Q: What does PET-OMat-S (machine-learned potential) give for rhombohedral SnNi2Sc2Se (No. 160)?
A: The C44 is 46.52 GPa.

Q: What does PET-OMAD-S+D3(BJ) (machine-learned potential) give for trigonal ordered GaTe0.25Se0.25S0.5 (No. 156)?
A: The C44 is 13.10 GPa.

Task: estimate the DFT (PBE) result for tetragonal ordered Ba0.5Sr0.5PbO3 (No. 123).
Answer: C44 38.29 GPa, Poisson's ratio from the Hill-averaged bulk and shear moduli 0.274, longitudinal acoustic velocity (polycrystalline average) 4.763 km s⁻¹, transverse wave speed cT in a polycrystalline solid 2.656 km s⁻¹ and Debye temperature from elastic constants 348.7 K

Q: What does optB88-vdW give for InGaNAs (P3m1) (remark: doubtful)?
A: The C44 is 23.22 GPa, the Poisson's ratio from the Hill-averaged bulk and shear moduli is 0.327, the longitudinal acoustic velocity (polycrystalline average) is 4.219 km s⁻¹, the transverse wave speed cT in a polycrystalline solid is 2.141 km s⁻¹ and the Debye temperature from elastic constants is 262.9 K.

Task: estimate the PET-OMat-S (machine-learned potential) result for rhombohedral ordered RuGe0.25Si0.75 (No. 146).
Answer: C44 74.77 GPa

Task: estimate the PET-OMat-S (machine-learned potential) result for rhombohedral ZnK4CSe (No. 160).
Answer: C44 8.00 GPa

Q: What does PET-OMat-S (machine-learned potential) give for trigonal Ti4ZrHfN6 (No. 156)?
A: The C44 is 167.1 GPa, the Poisson's ratio from the Hill-averaged bulk and shear moduli is 0.259, the longitudinal acoustic velocity (polycrystalline average) is 7.872 km s⁻¹, the transverse wave speed cT in a polycrystalline solid is 4.488 km s⁻¹ and the Debye temperature from elastic constants is 680.2 K.

Task: estimate the PET-MAD-S 1.6 (machine-learned potential) result for tetragonal Au4NI (No. 119).
Answer: C44 18.76 GPa, Poisson's ratio from the Hill-averaged bulk and shear moduli 0.402, longitudinal acoustic velocity (polycrystalline average) 3.002 km s⁻¹, transverse wave speed cT in a polycrystalline solid 1.216 km s⁻¹ and Debye temperature from elastic constants 151.0 K

Q: What does PET-MAD-S 1.6 (machine-learned potential) give for trigonal AlScYN3 (No. 156)?
A: The C44 is 129.1 GPa, the Poisson's ratio from the Hill-averaged bulk and shear moduli is 0.235, the longitudinal acoustic velocity (polycrystalline average) is 8.425 km s⁻¹, the transverse wave speed cT in a polycrystalline solid is 4.959 km s⁻¹ and the Debye temperature from elastic constants is 727.7 K.

Q: What does PET-OMat-S (machine-learned potential) give for TiTa4NbC6 (P3m1)?
A: The C44 is 205.7 GPa.

Q: What does PET-OMat-S (machine-learned potential) give for trigonal NbAlC2 (No. 156)?
A: The C44 is 83.25 GPa.

Q: What does PET-OMat-S (machine-learned potential) give for tetragonal CuAlTi2 (No. 99)?
A: The C44 is 93.51 GPa, the Poisson's ratio from the Hill-averaged bulk and shear moduli is 0.294, the longitudinal acoustic velocity (polycrystalline average) is 6.117 km s⁻¹, the transverse wave speed cT in a polycrystalline solid is 3.304 km s⁻¹ and the Debye temperature from elastic constants is 441.8 K.

Task: estimate the MACE-MPA-0 (machine-learned potential) result for tetragonal HfZnCu2Se4 (No. 82).
Answer: C44 18.32 GPa

Q: What does MACE-MPA-0 (machine-learned potential) give for tetragonal ordered CuMnAs0.5Sb0.5 (No. 99) (remark: not the ground state)?
A: The C44 is 3.13 GPa.

Task: estimate the GFN1-xTB (tight binding) result for alpha-Ti.
Answer: C44 46.27 GPa, Poisson's ratio from the Hill-averaged bulk and shear moduli 0.339, longitudinal acoustic velocity (polycrystalline average) 7.263 km s⁻¹, transverse wave speed cT in a polycrystalline solid 3.584 km s⁻¹ and Debye temperature from elastic constants 455.2 K
In experiments on it, the C44 is 46.7 GPa (hcp), the Poisson's ratio is 0.321 (isotropic), the longitudinal speed of sound is 6.1 km/s (isotropic), the transverse speed of sound is 3.12 km/s and the Debye temperature is 420 K (compiled low-temperature limit).

Q: What does PET-OMat-S (machine-learned potential) give for Ti2PSn (P63/mmc)?
A: The C44 is 87.07 GPa, the Poisson's ratio from the Hill-averaged bulk and shear moduli is 0.294, the longitudinal acoustic velocity (polycrystalline average) is 5.519 km s⁻¹, the transverse wave speed cT in a polycrystalline solid is 2.983 km s⁻¹ and the Debye temperature from elastic constants is 377.3 K.